DFT results

## monoclinic ordered Cd$_{0.5}$Zn$_{0.5}$Se [Cm, no. 8], biaxial ε$_∥$ = -2.4%, (001) plane
PET-OMat-S (machine-learned potential) results
volume per atom: 26.0 A^3/atom

## rhombohedral scandium orthoaluminate [R3c, no. 161], +2% uniaxial deformation along [1$\bar{1}$00]
MACE-MPA-0+D3(BJ) (machine-learned potential) results
volume per atom: 9.9 A^3/atom
lab value: unstrained ScAlO3 (Pnma): volume 9.30 Å³/atom (293 K, diffraction)

## monoclinic In$_3$PAsSb [Cm, no. 8], biaxial ε$_∥$ = +0.75%, (001) plane
PET-MAD-S 1.6 (machine-learned potential) results
volume per atom: 29.7 A^3/atom

## orthorhombic FeNiB$_2$ [Amm2, no. 38]
DFT (PBE) results
volume per atom: 8.0 A^3/atom

## orthorhombic CaZn$_2$ [Imma, no. 74]
PET-OMat-S (machine-learned potential) results
volume per atom: 21.3 A^3/atom

## trigonal AgAuClBr [P3m1, no. 156]
DFT (PBEsol) results
volume per atom: 26.7 A^3/atom

## tetragonal Al$_5$YN$_6$ [P4/mmm, no. 123]
DFT-LDA results
volume per atom: 9.4 A^3/atom

## cubic Li$_2$LaCd [Fm$\bar{3}$m, no. 225]
MACE-MPA-0 (machine-learned potential) results
volume per atom: 23.5 A^3/atom

## rhombohedral ordered Sn$_{0.1}$Si$_{0.4}$Ge$_{0.5}$ [R3m, no. 160]
GFN1-xTB (tight binding) results
volume per atom: 24.0 A^3/atom

## Ti2ZnCdO6 [R3], +1% biaxial strain in the (0001) plane
MACE-MPA-0 (machine-learned potential) results
volume per atom: 11.6 A^3/atom

## orthorhombic ordered Hf$_{0.75}$Zr$_{0.25}$O$_2$ [Amm2, no. 38]
PET-OMat-S+D3(BJ) (machine-learned potential) results
volume per atom: 11.1 A^3/atom

## W2NiCuAl4 [P4/mmm], -0.8% biaxial strain in the (001) plane
PET-OMat-S (machine-learned potential) results
volume per atom: 14.1 A^3/atom